compound & symmetry & system & method & remark & result & observed \\
\hline
rhombohedral Hf$_2$GaN & #166 & -1.5% [11-20] uniaxial strain & DFT-PBEsol & - & average volume per atom 15.0 Å3/atom & - \\
orthorhombic TiAgCoCu & #47 & - & DFT (LDA) & - & average DOS within approximately ±0.2 eV of the Fermi level 0.952 states/eV per atom; average Fermi velocity 2.503 10⁵ m/s & - \\
rhombohedral Rb$_3$KIn$_4$Bi$_4$H$_4$ & #160 & fixed Rb$_3$KIn$_4$Sb$_4$H$_4$ cell & DFT-PBEsol & doubtful: the gap is so narrow that the bands may be inverted & directional harmonic mean hole mass ⟨1/m$_h$*⟩⁻¹ 0.144 m_e & - \\
trigonal RuTi$_2$O$_6$ & #149 & (0001)-plane biaxial strain: -1.5% & DFT-PBEsol & - & average volume per atom 10.1 Å3/atom & - \\
monoclinic Cu$_2$CdSnSeTe$_3$ & #8 & -3% [100] uniaxial strain, lateral dimensions fixed & DFT-r2SCAN & - & average nearest-neighbor distance 2.519 Å; shortest center-to-vertex distance in the Te coordination polyhedron 2.547 Å; longest Te bond length in the first coordination shell 2.806 Å & - \\
orthorhombic MgScPt$_4$Si$_2$ & #38 & - & LAK & doubtful: it includes the strain energy of another functional's geometry & E$_f$ -0.97 eV per atom & - \\
tetragonal Rb$_2$CaSnTe$_4$ & #121 & - & AK13 & - & calculated direct band gap 1.852 eV & - \\
Cd4Bi2O & I4/mmm & on the lattice of Ca4Bi2O & DFT-PBEsol & - & calculated energy band gap 0.00 eV & - \\
monoclinic BaSrO$_4$ & #12 & P = 12 GPa & DFT (LDA) & - & calculated direct band gap 2.171 eV & - \\
tetragonal Ti$_2$MnRh$_2$NiGa$_2$ & #115 & - & PET-OMat-S (machine-learned potential) & - & E$_f$ -0.65 eV per atom & - \\
orthorhombic Mn$_5$Rh & #65 & - & DFT-r2SCAN & - & average DOS within approximately ±0.4 eV of the Fermi level 0.663 states/eV per atom; polycrystalline shear modulus in the Voigt-Reuss-Hill approximation 64.18 GPa; Hill-averaged Young's modulus 157.8 GPa; largest atomic spin magnetic moment 3.955 μ_B; Poisson's ratio (Hill) 0.229; longitudinal wave velocity of the polycrystalline aggregate 4.982 km s⁻¹ & - \\
orthorhombic Nb$_7$In & #65 & P = 3 GPa & GAM & - & average DOS within approximately ±0.2 eV of the Fermi level 0.902 states/eV per atom & - \\
orthorhombic Zr$_2$AgAuHg$_4$ & #38 & - & DFT-r2SCAN & - & calculated energy band gap 0.00 eV & - \\
NbTe4 & P4/mcc & -0.75% biaxial strain in the (100) plane & DFT-r2SCAN & - & calculated energy band gap 0.00 eV & unstrained NbTe4 (P4/mcc): band gap = 0 eV (metallic, no gap) \\
tetragonal Cr$_2$NiAg & #123 & - & DFT-r2SCAN & - & calculated energy band gap 0.00 eV & - \\
rhombohedral Hf$_3$VO$_8$ & #166 & - & DFT-HSE06 & - & net magnetic moment μ 0.08 μB per atom & - \\
monoclinic Be$_2$Ge$_2$PSbAs$_2$ & #6 & P1 atomic arrangement with 50% mixed pairs & DFT-r2SCAN & - & density 4.714 g/cc; average nearest-neighbor distance 2.293 Å; a 6.692 Å; b 7.758 Å; lattice constant c 6.692 Å; lattice parameter β (conventional cell) 109.1 ° & - \\
orthorhombic SnSi$_5$Ge$_6$ & #21 & - & DFT-HSE06 & - & calculated energy band gap 0.99 eV & - \\
triclinic Si$_6$H$_{16}$O$_4$P$_2$ & #2 & - & rVV10 & - & polycrystalline shear modulus in the Voigt-Reuss-Hill approximation 3.43 GPa; Hill-averaged Young's modulus 9.43 GPa; Poisson's ratio (Hill) 0.376 & - \\
trigonal RuIr & #164 & (0001)-plane biaxial strain: -3% & SCAN & doubtful: the average over energy may be far from the value at the Fermi level itself, and can even change the other way & average DOS within approximately ±0.2 eV of the Fermi level 0.803 states/eV per atom & - \\
tetragonal Rb$_2$ScAlF$_4$Cl$_4$ & #139 & - & DSH & - & calculated direct band gap 8.896 eV & - \\
hexagonal diamond Si & P63/mmc & - & DFT-PBEsol & - & polycrystalline shear modulus in the Voigt-Reuss-Hill approximation 60.42 GPa; Hill-averaged Young's modulus 149.2 GPa; C$_{11}$ 184.9 GPa; C$_{12}$ 54.60 GPa; C$_{13}$ 38.50 GPa & Si (Fd-3m): shear modulus = 63.7 GPa (300 K, sqrt(C44(C11-C12)/2) from single-crystal constants), Young's modulus = 170 GPa \\
rhombohedral SrGeF & #166 & - & PET-MAD-S 1.6 (machine-learned potential) & - & lowest zone-center optical phonon frequency (negative if imaginary) 89.61 cm-1 & - \\
Cd5MgS3Te3 & Cm & - & MACE-MPA-0 (machine-learned potential) & without LO-TO splitting & highest optical phonon frequency at Γ 297 cm-1 & - \\
tetragonal AgCuBi & #139 & -1.2% [100] uniaxial strain & TPSS & - & average DOS within approximately ±0.2 eV of the Fermi level 0.426 states/eV per atom & - \\
rhombohedral In$_2$PbFeCl$_6$ & #148 & -2.4% [11-20] uniaxial strain, lateral dimensions fixed & DFT-PBEsol & - & spin polarisation in the vicinity of the Fermi level -100 %; largest atomic spin magnetic moment 3.399 μ_B; E$_{strained}$ − E$_{unstrained}$ 2.306 meV atom⁻¹; uniaxial stress (tension positive) -1.019 GPa & - \\
Ti2NbN3 & Immm & -1% biaxial strain in the (010) plane & optB88-vdW & - & average volume per atom 9.9 Å3/atom & - \\
hexagonal CsHgNO$_3$Cl$_2$ & #194 & ε$_{biax}$ = +1% in the (10-10) plane, all other strains zero & DFT-HSE06 & - & calculated direct band gap 4.582 eV; E$_{strained}$ − E$_{unstrained}$ 0.059 meV atom⁻¹; average in-plane stress (tensile positive) 0.223 GPa & unstrained CsHgNO3Cl2 (P63/mmc): band gap = 3.1 eV \\
Bi4As2O3 & P-3m1 & - & HISS & - & calculated direct band gap 1.290 eV & - \\
hexagonal ZnBrI & #186 & P = 4 GPa & DFT (LDA) & - & average volume per atom 24.1 Å3/atom & - \\
cubic RuVCoGa & #216 & - & DFT-HSE06 & - & calculated energy band gap 0.00 eV & - \\
rhombohedral NaTaO$_2$ & #160 & - & DD-r²SCANH & - & calculated energy band gap 2.57 eV & - \\